DFT results

B2PSb (space group P3m1)
functional: RPBE
volume: 15.4 Å³ per atom

GeSc$_{2}$Te$_{4}$ (space group I-4m2)
functional: DFT (PBE)
volume: 29.2 Å³ per atom

In$_{2}$B$_{3}$N$_{5}$ (space group Fmm2), at 1 gigapascals
functional: rev-vdW-DF2
volume: 11.3 Å³ per atom

CdS (space group P63mc)
functional: r²SCAN+D3(BJ)
volume: 25.0 Å³ per atom
experiment: CdS (F-43m): volume 24.81 Å³/atom (diffraction)

ordered SnS$_{0.8}$Se$_{0.2}$ (space group Immm), (001) in-plane biaxial strain of +2%
functional: PET-MAD-S 1.6 (machine-learned potential)
volume: 25.9 Å³ per atom

L12 Ni$_{3}$Fe, (001) in-plane biaxial strain of +2.4%
functional: EAM (force field)
volume: 11.2 Å³ per atom
experiment: unstrained Ni3Fe (Pm-3m): volume 11.14 Å³/atom (diffraction)

ScAlO3 (space group R-3), R3 order with 64% unlike pairs
functional: DFT (PBE)
volume: 10.3 Å³ per atom
experiment: ScAlO3 (Pnma): volume 9.30 Å³/atom (293 K, diffraction)

FeVO$_{3}$F (space group Cmc2$_{1}$)
functional: PBE+U
volume: 11.2 Å³ per atom

fcc Ru
functional: rSCAN
volume: 13.6 Å³ per atom
experiment: Ru (P63/mmc): volume 13.57 Å³/atom (diffraction)

Ga4N (space group Pm-3m)
functional: vdW-DF-C09
volume: 16.5 Å³ per atom

AlTaO$_{4}$ (space group Cmmm)
functional: MACE-MPA-0 (machine-learned potential)
volume: 10.6 Å³ per atom
experiment: AlTaO4 (C2/m): volume 11.73 Å³/atom (diffraction)

LiFePO$_{4}$ (space group R-3), (0001) in-plane biaxial strain of +4.5%
functional: PET-OMat-S (machine-learned potential)
remark: not the ground state
volume: 12.6 Å³ per atom
experiment: unstrained LiFePO4 (Pnma): volume 10.41 Å³/atom (293 K, diffraction)

Pt$_{3}$NiGe$_{2}$Si$_{2}$ (space group Pm), (100) in-plane biaxial strain of +2%
functional: PET-OMat-S (machine-learned potential)
volume: 15.7 Å³ per atom

MgZn$_{2}$O$_{3}$ (space group Cmc2$_{1}$), (001) in-plane biaxial strain of -1.5%
functional: rigid-ion Morse (force field)
volume: 11.6 Å³ per atom

VMoSi2 (space group Pmmm)
functional: SCAN
volume: 13.4 Å³ per atom

ZrGeSi$_{2}$O$_{8}$ (space group C2/m), at 8 gigapascals
functional: MS2
volume: 9.2 Å³ per atom